DFT results

Ba1 Fe1 La1 O6 Sb1 (Cm, #8) was studied in DFT-r2SCAN, where its maximum local spin moment equals 3.625 Bohr magnetons.
Within SCAN+rVV10, PbMn2F6 (P-31m) (spins ferromagnetic) is found to have a maximum local spin moment of 4.596 Bohr magnetons.
Ba2 Fe1 Mo1 O6 (P4/mmm, #123) was studied in DFT-HSE06 (remark: doubtful), where its maximum local spin moment equals 4.149 Bohr magnetons. When Ba2 Fe1 Mo1 O6 (Fm-3m) is measured, the ordered moment is 4.1 μB (for Fe, 10 K, neutron powder diffraction).
Sr2NiF6 (P-3m1) was studied in rSCAN, where its maximum local spin moment equals 1.741 Bohr magnetons.
Within DFT-PBEsol, Np1 O1 Se1 (P4/nmm, #129) (uniaxial [100] strain of +2.4%, laterally clamped) is found to have a maximum local spin moment of 3.199 Bohr magnetons, a strain energy Es of 5.788 meV atom⁻¹ and a uniaxial stress σ (positive in tension) of 4.866 GPa.
Within DFT-PBEsol, double perovskite Sr2CrNbO6 (AFM, alternating (001) planes) is found to have a maximum local spin moment of 2.498 Bohr magnetons and a ΔE vs. ferromagnetic start of -98.50 meV per Cr atom.
Within DFT-r2SCAN, Au1 Co1 Na2 O4 (Pm, #6) (+2% (100) biaxial strain, out-of-plane dimension fixed) is found to have a maximum local spin moment of 1.684 Bohr magnetons.
Te1 V1 (Cmcm, #63) (under uniaxial strain of -1.2% in the [100] direction) was studied in DFT-HSE06, where its maximum local spin moment equals 2.436 Bohr magnetons.
Cr1 O6 Sn2 (P4_2/mnm, #136) (under uniaxial strain of -2.4% in the [110] direction) was studied in v2-sregTM, where its maximum local spin moment equals 1.944 Bohr magnetons and its 50th-percentile optical transition energy equals 4.939 eV.
Within DFT-PBEsol, PbCoS2 (P4/nmm) (spins ferromagnetic) (remark: doubtful) is found to have a maximum local spin moment of 0.133 Bohr magnetons.
wolframite-type MnMoO4 (P2/c) (-1.5% biaxial strain in the (001) plane) was studied in DFT-r2SCAN, where its maximum local spin moment equals 4.355 Bohr magnetons, its strain energy Es equals 3.526 meV atom⁻¹ and its mean in-plane stress σ∥ (positive = tensile) equals -3.276 GPa.
Br2 Cu1 H4 O4 Pb2 (P4mm, #99) was studied in DFT-PBEsol, where its maximum local spin moment equals 0.595 Bohr magnetons and its 50th-percentile optical transition energy equals 6.140 eV.
Pt1 S6 Ti1 V1 (Cm, #8) (in the TiVPtSe6 lattice) was studied in rev-vdW-DF2, where its maximum local spin moment equals 0.990 Bohr magnetons.
Within DFT-PBEsol, Ni1 O6 Sn1 Y2 (P4/mmm, #123) (remark: doubtful) is found to have a maximum local spin moment of 0.377 Bohr magnetons.
Within AM05+U, NpF3 (P63/mmc) is found to have a maximum local spin moment of 4.041 Bohr magnetons.
Within DFT-PBEsol, Co4 Ru1 (I4/m, #87) is found to have a maximum local spin moment of 0.910 Bohr magnetons.